Task: estimate the PBE+D3(BJ) result for HgSiO<sub>3</sub> [No. 12].
Answer: unit-cell edge length a 14.10 Å, lattice constant b 2.954 Å, c-axis lattice parameter 6.186 Å, volumetric mass density 7.145 g cm⁻³, mean nearest-neighbour (NN) spacing 1.769 Å and cell angle beta (conventional cell) 93.74 deg

Task: estimate the DFT (PBEsol) result for Co<sub>3</sub>NiSi<sub>4</sub> [No. 146] (uniaxial ε_[1-100] = -4.5%, ε<sub>⊥</sub> = 0) (remark: doubtful).
Answer: E<sub>strained</sub> − E<sub>unstrained</sub> 30.34 meV/atom

Task: estimate the r2SCAN meta-GGA result for SnGe<sub>2</sub>SeTe<sub>2</sub> [No. 156].
Answer: orientationally averaged effective hole mass (harmonic average) 0.191 m_0

Q: What does DFT (PBEsol) give for MoPt<sub>2</sub>Si<sub>3</sub> [No. 26] (-1% (001) biaxial strain)?
A: The DOS near E<sub>F</sub> (about ±0.4 eV) is 0.212 states/eV per atom, the E<sub>strained</sub> − E<sub>unstrained</sub> is 3.862 meV/atom and the mean biaxial stress (tension positive) is -4.355 GPa.

Task: estimate the r2SCAN meta-GGA result for Co6InO8 [I4/mmm].
Answer: magnetic moment 0.05 Bohr magnetons per atom

Q: What does PET-OMat-S (machine-learned potential) give for a freestanding sheet of GeSSe (biaxially strained in plane by +1.6%)?
A: The E<sub>strained</sub> − E<sub>unstrained</sub> is 5.061 meV/atom and the avg. in-plane σ<sub>2D</sub> (tension > 0) is 1.371 N/m.

Task: estimate the WC result for ordered PbTi<sub>0.5</sub>Zr<sub>0.5</sub>O<sub>3</sub> [No. 123].
Answer: heat of formation -2.53 eV atom⁻¹

Task: estimate the DFT (PBEsol) result for ordered W<sub>0.5</sub>Mo<sub>0.5</sub>C [No. 194] (-0.75% (0001) biaxial strain).
Answer: unit-cell edge length a 2.875 Å, c-axis lattice parameter 11.38 Å, volumetric mass density 12.39 g cm⁻³, mean nearest-neighbour (NN) spacing 2.179 Å, minimum first-shell coordination distance d<sub>min</sub> of W 2.200 Å and maximum first-shell W–neighbour separation r<sub>max</sub> 2.200 Å
Measurements on unstrained W0.5Mo0.5C (hexagonal P6_3/mmc, P63/mmc) find a = 2.907, c = 11.372 Å (ceramic, X-ray diffraction).

Q: What does r2SCAN meta-GGA give for ordered Hf<sub>0.75</sub>Ti<sub>0.25</sub>O<sub>2</sub> [No. 10]?
A: The heat of formation is -3.74 eV atom⁻¹.

Q: What does revPBE give for MnCo<sub>3</sub> [No. 123]?
A: The magnetic moment is 2.16 Bohr magnetons per atom.
In the lab, Co0.75Mn0.25 (alloy, Fm-3m) shows a saturation moment per atom of 0.5 μB (magnetisation).

Q: What does r2SCAN meta-GGA give for PbSrHfSnO<sub>6</sub> [No. 47]?
A: The calculated E<sub>g</sub> is 3.94 eV.

Task: estimate the DFT (PBE) result for B1 NbC.
Answer: DOS near E<sub>F</sub> (about ±0.2 eV) 0.373 states/eV per atom and average Fermi velocity 8.012 10⁵ m/s